Compound, Symmetry, Case, Theory, Remark, Calculated minimum direct energy gap [eV], experiment
vuorelainenite (MnV2O4), -, -, r2SCAN+D3, D3 may have made this false, 0.53, -
alpha-GeSe, Pnma, on the r2SCAN+rVV10 structure, r2SCAN0, -, 2.15, "smallest direct gap = 1.15 eV (single crystal, room-temperature absorption)"
KIn(TeO3)2, Pnma, r²SCAN-relaxed geometry, G0W0 from r2SCAN, -, 5.03, -
Bi2I4O13, P212121, -, revPBE+D3, -, 3.01, -
palladium(II) selenide, P42/mbc, -, rVV10, -, 0.26, -
rock-salt rubidium iodide, -, -, r2SCANh, -, 5.00, band gap = 6.1 eV (rocksalt)
rock-salt silver bromide, -, -, r2SCAN, -, 3.20, "AgBr (phase not stated): smallest direct gap = 4.44 eV (4.2 K, exciton peak plus binding energy, optical absorption)"
HgIn2S4, Fd-3m, -, HSE06, -, 1.72, smallest direct gap = 1.75 eV (optical reflection)